Calculated properties

Compound; Space group; System; Functional; Remark; Result; observed
Ag5Pb2O6; P-31m; neutral interstitial B atom, 26-atom supercell; BEEF-vdW; -; mean density of states in a window of roughly ±0.4 eV centred on EF 0.077 states/eV per atom; -
Nb4Au(001) slab; C2/m; slab thickness = 10.8 Å; GGA-PBEsol; -; surface energy per unit area 2.41 J m-2; -
Sc3As2S(010) slab; Immm; slab thickness = 10.7 Å; HSE03; doubtful: it includes the strain energy of another functional's geometry; surface energy per unit area 0.64 J m-2; -
NiWP2; P63/mmc; (10-10) surface, 5.7 Å film; HSE; -; vacuum work function 5.05 eV; -
LaAgZn2(110) slab; Fm-3m; slab thickness = 12.1 Å; r2SCAN+SOC; -; mean density of states in a window of roughly ±0.2 eV centred on EF 0.537 states/eV per atom; -
Ge2ZrTiO6; R3m; Ga substituting for Ge (site 2 of 2), 1 in 6; DD-RSH-CAM; -; "computed width of the largest electronic gap close to EF 2.025 eV; computed HOMO-LUMO energy gap ΔEHL 2.025 eV; M_tot per cell 1 Bohr magnetons; largest atomic spin magnetic moment 0.443 Bohr magnetons"; -
Nb4NiInC2; P-6m2; neutral interstitial O atom, 32-atom supercell, referenced to the pure elements; OFR2; doubtful: it includes the strain energy of another functional's geometry; ΔEf -1.46 eV; -
wurtzite zinc telluride; -; -; CAM-B3LYP; -; computed E_gap 4.76 eV; ZnTe (P63mc): band gap = 2.3 eV (nanostructure, micro-photoluminescence of single nanowires at room temperature)